Computed values

Sr2Ge in Fm-3m
functional: DFT (PBEsol)
Hill-averaged Poisson ratio: 0.251
speed of sound (longitudinal, polycrystalline): 3.743 km/s
polycrystalline shear wave velocity: 2.158 km/s
Debye temperature (elastic): 215.7 K

fluorite-type HgF2
functional: DFT (PBEsol)
Hill-averaged Poisson ratio: 0.426
speed of sound (longitudinal, polycrystalline): 3.649 km/s
polycrystalline shear wave velocity: 1.306 km/s
Debye temperature (elastic): 182.3 K

Mg4HfGeO8 in F-43m, no. 216
functional: DFT (PBEsol)
Hill-averaged Poisson ratio: 0.297
speed of sound (longitudinal, polycrystalline): 6.938 km/s
polycrystalline shear wave velocity: 3.728 km/s
Debye temperature (elastic): 560.8 K

YCu4Al in F-43m, no. 216
functional: DFT (PBEsol)
Hill-averaged Poisson ratio: 0.318
speed of sound (longitudinal, polycrystalline): 5.208 km/s
polycrystalline shear wave velocity: 2.693 km/s
Debye temperature (elastic): 368.7 K

W6IrAl in Pm-3, no. 200
functional: DFT (PBEsol)
Hill-averaged Poisson ratio: 0.305
speed of sound (longitudinal, polycrystalline): 5.194 km/s
polycrystalline shear wave velocity: 2.752 km/s
Debye temperature (elastic): 368.9 K

YZrZn4 in F-43m, no. 216
functional: DFT (PBEsol)
Hill-averaged Poisson ratio: 0.296
speed of sound (longitudinal, polycrystalline): 4.667 km/s
polycrystalline shear wave velocity: 2.513 km/s
Debye temperature (elastic): 324.1 K

V2Ru2PtAu3 in Fmmm, no. 69
functional: DFT (PBEsol)
Hill-averaged Poisson ratio: 0.304
speed of sound (longitudinal, polycrystalline): 4.957 km/s
polycrystalline shear wave velocity: 2.630 km/s
Debye temperature (elastic): 356.9 K

KBaBi in F-43m, no. 216
functional: PET-MAD-S 1.6 (machine-learned potential)
Hill-averaged Poisson ratio: 0.268
speed of sound (longitudinal, polycrystalline): 2.715 km/s
polycrystalline shear wave velocity: 1.528 km/s
Debye temperature (elastic): 138.5 K

Sc3GeO in Pm-3m, no. 221
functional: vdW-DF3-opt2
Hill-averaged Poisson ratio: 0.344
speed of sound (longitudinal, polycrystalline): 5.996 km/s
polycrystalline shear wave velocity: 2.925 km/s
Debye temperature (elastic): 388.5 K

CoCu2Al in Pmmm, no. 47
functional: DFT (PBEsol)
Hill-averaged Poisson ratio: 0.303
speed of sound (longitudinal, polycrystalline): 6.081 km/s
polycrystalline shear wave velocity: 3.235 km/s
Debye temperature (elastic): 478.1 K

MgScCu4 in F-43m, no. 216
functional: HSE06 hybrid DFT
Hill-averaged Poisson ratio: 0.266
speed of sound (longitudinal, polycrystalline): 5.277 km/s
polycrystalline shear wave velocity: 2.979 km/s
Debye temperature (elastic): 401.4 K

FrCdCl3 in Pm-3m, no. 221
functional: PBEsol+D3(BJ)+SOC
Hill-averaged Poisson ratio: 0.297
speed of sound (longitudinal, polycrystalline): 3.476 km/s
polycrystalline shear wave velocity: 1.866 km/s
Debye temperature (elastic): 205.5 K

cubic perovskite MgSnO3
functional: DFT (PBEsol)
Hill-averaged Poisson ratio: 0.307
speed of sound (longitudinal, polycrystalline): 7.278 km/s
polycrystalline shear wave velocity: 3.837 km/s
Debye temperature (elastic): 547.6 K

Ca2AuP in Fm-3m
functional: DFT (PBEsol)
Hill-averaged Poisson ratio: 0.256
speed of sound (longitudinal, polycrystalline): 4.291 km/s
polycrystalline shear wave velocity: 2.457 km/s
Debye temperature (elastic): 290.8 K

half-Heusler LuNiSb in F-43m, at 8 GPa
functional: DFT (PBEsol)
Hill-averaged Poisson ratio: 0.262
speed of sound (longitudinal, polycrystalline): 4.840 km/s
polycrystalline shear wave velocity: 2.749 km/s
Debye temperature (elastic): 344.2 K
experiment: LuNiSb (F-43m) at ambient pressure: longitudinal speed of sound 4.5 km/s (polycrystal, 295 K, ultrasonic pulse measurement), transverse speed of sound 2.585 km/s (polycrystal, 295 K, ultrasonic pulse measurement)

Ba2InPO6 in Fm-3m, no. 225
functional: DFT (PBEsol)
Hill-averaged Poisson ratio: 0.253
speed of sound (longitudinal, polycrystalline): 6.432 km/s
polycrystalline shear wave velocity: 3.701 km/s
Debye temperature (elastic): 531.4 K